First-principles data

Zn₃O₂Te (P1) was studied in r²SCAN+rVV10, where its atomic volume equals 17.2 Å³ per atom.

Al₃IrWSi (Amm2) was studied in r²SCAN, where its atomic volume equals 14.0 Å³ per atom.

GaMg₂LaO₅ (P-1) was studied in r²SCAN, where its atomic volume equals 11.9 Å³ per atom.

Within r²SCAN, GaSrS₃ (C2) is found to have an atomic volume of 23.9 Å³ per atom.

Within r²SCAN+rVV10, Mg₆Sb₃P (Ia-3) is found to have an atomic volume of 27.1 Å³ per atom.

Within r²SCAN, Fe₂GeO₅ (P2₁/c) is found to have an atomic volume of 9.7 Å³ per atom.

Within r²SCAN, Hf₃CrN₅ (Cmc2₁) is found to have an atomic volume of 11.3 Å³ per atom.

Within r²SCAN+U, Cu3O4 (P21) is found to have an atomic volume of 11.0 Å³ per atom.

InCuCa₂GeAs (P2₁/m) was studied in r²SCAN, where its atomic volume equals 21.7 Å³ per atom.

Mo₄CrO₁₅ (Cm) was studied in r²SCAN+rVV10, where its atomic volume equals 13.1 Å³ per atom.

CuTlF₆ (Fm-3m) was studied in r²SCAN, where its atomic volume equals 16.2 Å³ per atom.

Within r²SCAN+rVV10, Be₂ZnS₃ (P4₂/mnm) is found to have an atomic volume of 16.6 Å³ per atom.

CuMn₄Ge (P4/mmm) was studied in r²SCAN, where its atomic volume equals 14.1 Å³ per atom.

Within HSE, calcite-type AlBO₃ is found to have an atomic volume of 7.9 Å³ per atom. Measurements on it find a volume of 7.91 Å³/atom (diffraction).

GaFeNiZnO₅ (P3m1) was studied in r²SCAN+U, where its atomic volume equals 10.5 Å³ per atom.

CuAl2SbO6 (P-1) was studied in r²SCAN+rVV10, where its atomic volume equals 10.1 Å³ per atom.

Mn₄GaGeW₂O₁₂ (P-1) was studied in r²SCAN+U, where its atomic volume equals 10.5 Å³ per atom.

Within r²SCAN+U+rVV10, β-VAgO₃ (Cm) (non-spin-polarized) is found to have an atomic volume of 12.2 Å³ per atom. Experiment gives VAgO3 (C2/c) a volume of 14.08 Å³/atom (diffraction).

Within r²SCAN+rVV10, Sc₂Te₂S (Fddd) is found to have an atomic volume of 26.4 Å³ per atom.

Sn₂Rh₂FeHf₂ (P-4m2) was studied in LDA, where its atomic volume equals 17.2 Å³ per atom.

Within r²SCAN, AlMo₂C MAX phase is found to have an atomic volume of 13.2 Å³ per atom.

Within r²SCAN, Ta2RhZn (P4/mmm) is found to have an atomic volume of 15.6 Å³ per atom.

V₂IrO₅ (C2/c) was studied in r²SCAN+U, where its atomic volume equals 10.2 Å³ per atom.

CoSrSb₂S₅ (P2₁) was studied in r²SCAN, where its atomic volume equals 25.3 Å³ per atom.